Compound, Symmetry, System, Method, Remark, Highest Γ-point phonon frequency [1/cm], experiment
F6In2MgZn, No. 225, -, GGA-PBEsol, without LO-TO splitting, 461, -
Mo2Te6Zr, No. 162, -, r²SCAN+rVV10, without LO-TO splitting, 262, -
CsKAuAs, P21/m, at 2 GPa, r²SCAN, without LO-TO splitting, 218, -
Ag2MgSr, No. 166, -, HISS, without LO-TO splitting, 236, -
pyrochlore Lu2O7Zr2, -, -, GGA-PBEsol, without LO-TO splitting, 774, -
SSb4Se4Te, No. 10, (001)-plane biaxial strain: -0.5%, MACE-MPA-0+D3(BJ) (machine-learned potential), without LO-TO splitting, 209, -
Sr2BaAl, P4mm, -, HISS, without LO-TO splitting, 169, -
Al2AsIn3Sb4, No. 160, pressurized to 4.5 GPa, SevenNet-l3i5 (machine-learned potential), without LO-TO splitting, 367, -
AlAs2B, No. 115, -, DFT-LDA, without LO-TO splitting, 629, -
BaPb3Se4, No. 65, lattice parameters set to BaPb3S4 values, r²SCAN, without LO-TO splitting, 173, -
CuLaO2, No. 51, -, MACE-MPA-0 (machine-learned potential), without LO-TO splitting, 590, "CuLaO2 (3-layer polytype, R-3m): highest zone-centre phonon = 652 cm⁻¹ (powder, Raman)"
CMo2Si, No. 44, -, r²SCAN, without LO-TO splitting, 545, -
O2SrTl2, No. 166, -, DFT-LDA, without LO-TO splitting, 428, -
MgZr3, I4/mmm, +0.75% biaxial strain in the (001) plane, EAM (force field), without LO-TO splitting, 301, -
In2Al2PSb3, R3m, on the lattice of In2Ga2PSb3, GGA-PBEsol, without LO-TO splitting, 414, -
manganese, No. 166, (0001)-plane biaxial strain: +2%, r²SCAN, without LO-TO splitting, 288, -
Ni2CuIn, I4/mmm, -, r²SCAN, without LO-TO splitting, 249, -
Ca4PCl5, C2/m, +2% uniaxial strain along [100], r²SCAN, without LO-TO splitting, 297, -
Mo5V3, No. 123, (001)-plane biaxial strain: -1%, SevenNet-0 (machine-learned potential), without LO-TO splitting, 222, -
Ga3P2Sb, No. 8, -, r²SCAN, without LO-TO splitting, 367, "Ga3P2Sb (alloy, F-43m): highest zone-centre phonon = 335 cm⁻¹ (film, Raman scattering)"
ILaPt, No. 164, (0001)-plane biaxial strain: +1.5%, rev-vdW-DF2, without LO-TO splitting, 164, -
Ag2GeTe3, No. 44, -, PET-OMat-S (machine-learned potential), without LO-TO splitting, 209, -
Al2BP3, No. 71, -, r²SCAN, without LO-TO splitting, 358, -
chalcostibite copper antimony disulfide, -, +0.5% [001] uniaxial strain, r²SCAN, without LO-TO splitting, 340, "CuSbS2 (orthorhombic chalcostibite, Pnma): highest zone-centre phonon = 332 cm⁻¹ (film, Raman spectroscopy)"
Al4Ga2N5P, No. 156, (11-20)-plane biaxial strain: +2.25%, r²SCAN, without LO-TO splitting, 778, -
CGe3Si2Sn2, No. 38, pressurized to 4 GPa, r²SCAN, without LO-TO splitting, 548, -
3R-copper indium oxide, -, "[11-20], [1-100] shear strain component = +3.6%", PBEsol+D3(BJ), without LO-TO splitting, 672, "unstrained CuInO2 (3-layer polytype, R-3m): highest zone-centre phonon = 678 cm⁻¹ (powder, Raman)"
Ba2Se3, No. 109, -, SOGGA, without LO-TO splitting, 252, -
SiTiV, No. 129, +1% [100] uniaxial strain, HSE, without LO-TO splitting, 419, -
Be2F5Rb, No. 5, "[001], [010] shear strain component = +4.5%", r²SCAN, without LO-TO splitting, 971, -
MgSc2Zr, No. 47, -, GGA-PBEsol, without LO-TO splitting, 233, -
Cu4S6SiSn, No. 8, (001)-plane biaxial strain: -2.4%, HSE, without LO-TO splitting, 564, -